DFT results

half-Heusler HfRhSb (F-43m) was studied in HSE06 hybrid DFT, where its calculated direct gap Eg^dir equals 2.18 eV.
Within r2SCAN meta-GGA, RhSr (Pnma) is found to have a formation energy of -0.24 eV per atom.
Within r2SCAN meta-GGA, Fe2NiLiO4 (I-4m2) (remark: the magnetic order is undecided) is found to have a maximum on-site magnetic moment of 3.71 Bohr magnetons, a saturation magnetization of 0.00 T and an abs((N_↑ − N_↓)/(N_↑ + N_↓)) at EF of 0.0 %.
TiCuY2O6 (P21/m) was studied in r2SCAN+U, where its average volume per atom equals 12.6 Å^3/atom.
Within PBEsol+DMFT at 600 K with a fixed double counting, paramagnetic, BeCo2Si (Fm-3m) (double counting: fixed, kelvin: 600) is found to have a DMFT gap in the paramagnetic phase of 0.0 eV, a DMFT quasiparticle mass enhancement m*/mb of 1.3, a γ_DMFT per f.u. of 4.0 mJ/(mol K²), a largest persistent on-site moment along one axis in the paramagnetic DMFT solution of 0.1 Bohr magnetons and a largest instantaneous local magnetic moment along one axis from DMFT of 1.29 Bohr magnetons.
Within r2SCAN+U, VBaF7 (P312) is found to have a calculated density of 4.14 g cm⁻³ and a decomposition energy (negative if stable) of 45 meV atom⁻¹.
Sb2AsTe2 (C2/m) was studied in r2SCAN+rVV10, where its magnetization M equals 0.00 μB/atom.
Fe4Cs6O9 (C2) was studied in r2SCAN meta-GGA, where its maximum on-site magnetic moment equals 3.49 Bohr magnetons, its saturation magnetization equals 0.00 T and its energy change from FM to the most stable non-FM ordering equals -395 meV per magnetic atom.
Within r2SCAN meta-GGA, VLiI3 (R3c) is found to have a maximum on-site magnetic moment of 2.69 Bohr magnetons, a saturation magnetization of 0.23 T and an energy change from FM to the most stable non-FM ordering of 4 meV per magnetic atom.
Within r2SCAN meta-GGA, CuSrNaC4 (Cm) is found to have a calculated density of 3.11 g cm⁻³, a decomposition energy (negative if stable) of 188 meV atom⁻¹ and a cohesive energy of the solid of 5.20 eV per atom.
Within r2SCAN+rVV10, CoB2O3F2 (Cmc21) is found to have a magnetization M of 0.00 μB/atom.
NiAg2F8 (P-1) was studied in r2SCAN+U, where its calculated direct gap Eg^dir equals 0.81 eV.
Within r2SCAN meta-GGA, Al4IrRh3 (I4/mmm) is found to have a magnetization M of 0.00 μB/atom.
MgTiV2N4 (Pnnm) was studied in r2SCAN meta-GGA, where its average volume per atom equals 8.9 Å^3/atom.
Within PBE0, LuCaNaF6 (P3) is found to have a magnetization M of 0.00 μB/atom.
MgBaSi (P213) was studied in r2SCAN meta-GGA, where its average volume per atom equals 31.6 Å^3/atom. In experiments on MgBaSi (P4/nmm), the volume is 27.88 Å³/atom (diffraction).